DFT results

| compound | space group | system | theory | remark | result | experimental value |
|---|---|---|---|---|---|---|
| Ru2FeMn3As3 | Amm2 | - | PBE+rVV10L | doubtful: it includes the strain energy of another functional's geometry | formation energy -0.2 eV/atom | - |
| Nb5TaN6 | P-62m | - | PET-OMAD-S (machine-learned potential) | - | shear modulus (Hill average) 173.6 GPa; Young's modulus (Hill average) 435.9 GPa; elastic constant C11 509.3 GPa; elastic constant C12 197.8 GPa; elastic constant C13 181.9 GPa; elastic constant C33 535.7 GPa | - |
| ordered Sn0.25Ge0.5Si0.25O2 | P-1 | - | PBEsol+D3 | - | formation energy -1.9 eV/atom | - |
| Ba2SrPt3Sb3 | R32 | (10-10) surface, 9.1 Å film | r2SCAN | doubtful: it includes the strain energy of another functional's geometry | surface energy 0.7 J/m2 | - |
| ordered Mg0.5Zn0.5O | - | slab cut parallel to the (110) plane, thickness ≈ 8 Å, indexed as {100} in the underlying cubic cell, Sn substituted for the outermost Zn | PBEsol | - | mean distance to the nearest neighbour 2.105 Å; height between the outermost atoms 8.304 Å; distance from a replaced site to the nearest atom of the rest of the film 2.291 Å | - |
| ordered AlSe0.5S0.5 | R3m | substitutional lead impurity at the aluminum site (next to 1 Al and 3 Se), sublattice concentration 1/14 | MACE-MPA-0 (machine-learned potential) | doubtful: it includes the strain energy of another functional's geometry | substitution energy 1.4 eV | - |
| Au | Im-3m | (111) surface, 3.7 Å film | PBE | - | density of states within about 0.2 eV of the Fermi level 0.363 states/eV per atom | - |
| ordered Sn0.5Si0.5O2 | Cmmm | - | HSE06@PBE | - | calculated widest gap near the Fermi level 4.130 eV; calculated gap between filled and empty levels 4.130 eV | - |
| GaBP2(11-20) surface | P3m1 | slab thickness = 8.8 Å | PBE | - | mean distance to the nearest neighbour 2.050 Å; distance between the film's outermost nuclei 7.775 Å; shortest distance between two atoms 1.906 Å | - |
| zinc-blende SnC | F-43m | (110) surface, 5.3 Å film, hydrogen-capped | LDA | - | electron affinity 2.6 eV | - |
| SiO2 | P6322 | - | PBE | - | calculated band gap 5.4 eV | SiO2 (phase not stated): band gap 9.0 eV (indirect) |
| zincite (zinc oxide) | - | (10-10) face, slab thickness = 11.4 Å | PBE+D4 | - | ionization potential 5.8 eV | ionisation energy 7.82 eV ((10-10) face) |
| CuAl2-type NiTa2(101) surface | - | slab thickness = 3.8 Å | MACE-MPA-0 (machine-learned potential) | - | surface energy 2.6 J/m2 | - |
| aluminum nitride | - | 2D form | HSE06 | - | ionization potential 6.1 eV | - |
| Pd2SrP2(100) surface | I4/mmm | slab thickness = 4.2 Å | LDA | doubtful | density of states within about 0.2 eV of the Fermi level 0.301 states/eV per atom | - |
| ordered In0.25Ga0.25Al0.5P | R3m | substitutional lead impurity at the aluminum site (site 1 of 2), sublattice concentration 1/8 | PBEsol | - | substitution energy 2.4 eV | - |
| bct carbon(101) surface | I4/mmm | hydrogen-terminated film, 10.8 Å thick | SCC-DFTB+LJ (tight binding) | - | calculated smallest direct gap 7.069 eV | bulk C (diamond, Fd-3m): smallest direct gap 7.3 eV (298 K) |
| Heusler Co2FeGe(110) surface | - | slab thickness = 4.0 Å | PBEsol | - | mean distance to the nearest neighbour 2.353 Å; distance between the film's outermost nuclei 2.256 Å; shortest distance between two atoms 2.327 Å | - |
| MnBe3(111) surface | Pm-3m | slab thickness = 9.3 Å | PBEsol | - | work function 5.3 eV | - |
| IrInBi | F-43m | (110) surface, 6.8 Å film | r2SCAN | doubtful: it includes the strain energy of another functional's geometry | surface energy 0.8 J/m2 | - |
| Pd2CaAs2 | - | slab cut parallel to the (100) plane, ca. 9 Å thick, in the ordered crystal's own setting | PBE | - | work function 4.1 eV | - |
| SrSi2 | P4132 | Ba substituting for Sr, 1 in 16 | r2SCAN | - | lattice constant a 6.554 Å; mean distance from the doped site to its 8 nearest neighbours 3.329 Å; change in volume per atom 0.581 % | - |
| indium bismuthide(100) surface | P4/nmm | slab thickness = 7.4 Å | PBE | doubtful | density of states within about 0.2 eV of the Fermi level 0.571 states/eV per atom | - |
| Al3NiPt(11-20) surface | P3m1 | slab thickness = 6.2 Å | r2SCAN+rVV10 | - | density of states within about 0.2 eV of the Fermi level 0.359 states/eV per atom | - |
| zincblende gallium arsenide(110) surface | - | slab thickness = 16.0 Å | PBE | doubtful: it includes the strain energy of another functional's geometry | surface energy 0.6 J/m2 | surface energy 0.86 J/m² (zinc-blende, (110) face) |
| ruthenium diboride | Pmmn | substitutional gold impurity at the ruthenium site, sublattice concentration 1/8 | revTPSS | doubtful: it includes the strain energy of another functional's geometry | substitution energy 4.4 eV | - |
| In2AsSb | P3m1 | (11-20) surface, 6.8 Å film | PBE | - | surface energy 0.3 J/m2 | - |
| platinum | Fm-3m | neutral lattice vacancy, periodic cell with 27 atoms | r2SCAN | - | density of states within about 0.4 eV of the Fermi level 1.399 states/eV per atom | - |
| ordered In0.5Ga0.25Al0.25N | Pm | - | PBE | - | lattice constant a 5.414 Å; lattice constant b 3.355 Å; lattice constant c 5.917 Å; density 5.908 g/cm³; mean distance to the nearest neighbour 1.982 Å; β of the conventional cell 90.23 ° | - |
| Ba2ZrMnO6 | P4/mmm | - | PET-OMat-S (machine-learned potential) | not the ground state | elastic constant C44 91.43 GPa; highest zone-centre vibration of the computed cell 675.1 cm⁻¹ | - |
| lithium orthothioborate | Pnma | neutral sulfur-site vacancy (site 2 of 2), 28-atom simulation cell, with respect to the elemental phases | PBEsol | - | formation energy 3.9 eV | - |
| Pt3Se4Te2 | P3m1 | sheet, 1 layer | PBE | doubtful: it includes the strain energy of another functional's geometry | formation energy -0.3 eV/atom | - |